Task: estimate the HSEsol result for Hg3Se2Br2 in C2/m.
Answer: heat of formation -0.5 eV atom⁻¹

Q: What does PBE give for VOCl in Pmmn?
A: The heat of formation is -1.8 eV atom⁻¹.
Experiment gives VOCl (Pmmn) a formation enthalpy of -607 kJ/mol (298.15 K).

Task: estimate the MS2 result for Mo2C in Pbcn.
Answer: heat of formation -0.1 eV atom⁻¹
Experiment gives it a formation enthalpy of -52.3 kJ/mol (orthorhombic, 298 K).

Q: What does rVV10 give for half-Heusler MnIrSn?
A: The heat of formation is -0.1 eV atom⁻¹.

Task: estimate the r2SCAN+D4 result for tetragonal scheelite BiVO4 in I41/a.
Answer: heat of formation -2.2 eV atom⁻¹

Q: What does vdW-DF-cx give for alpha-TeO2?
A: The heat of formation is -1.1 eV atom⁻¹.
Measurements on it find a formation enthalpy of -77.69 kcal/mol (298 K).

Task: estimate the optB86b-vdW result for B2 YIr.
Answer: heat of formation -0.8 eV atom⁻¹
As measured, YIr (Pm-3m) has a formation enthalpy of -132 kJ/mol, or -0.683 eV/atom (powder, direct synthesis calorimetry at 1473 K).

Task: estimate the r2SCAN0 result for BaCuTeF in P4/nmm.
Answer: heat of formation -2.3 eV atom⁻¹

Task: estimate the vdW-DF3-opt2 result for NaAsS2 in P21/c.
Answer: heat of formation -0.6 eV atom⁻¹

Q: What does PBE give for 1T-PtS2 in P-3m1 (remark: it relaxed far from the starting structure)?
A: The heat of formation is -0.4 eV atom⁻¹.
Experimentally, it has a formation enthalpy of -108.8 kJ/mol, or -0.3759 eV/atom.

Q: What does PBEsol give for EuBiW2O9 in Pnma?
A: The heat of formation is -2.2 eV atom⁻¹.

Task: estimate the HSE06+D3 result for cubic EuF2.
Answer: heat of formation -4.0 eV atom⁻¹
As measured, it has a formation enthalpy of -1188 kJ/mol (298 K, Knudsen effusion with gas dissociation energy).

Task: estimate the optB86b-vdW result for LuAg2 in I4/mmm.
Answer: heat of formation -0.3 eV atom⁻¹

Task: estimate the LAK result for chalcopyrite CuAlS2.
Answer: heat of formation -1.0 eV atom⁻¹

Task: estimate the PET-OMat (a learned potential that was trained on PBE), at its own relaxed structure and not DFT's result for orthorhombic NiSi in Pnma.
Answer: heat of formation -0.5 eV atom⁻¹
Experiment gives it a formation enthalpy of -83.9 kJ/mol, or -0.435 eV/atom (298 K).

Q: What does revPBE give for cubic Laves phase ZrMo2?
A: The heat of formation is -0.1 eV atom⁻¹.
In the lab, it shows a formation enthalpy of -17.4 kJ/mol (powder, high-temperature direct synthesis calorimetry).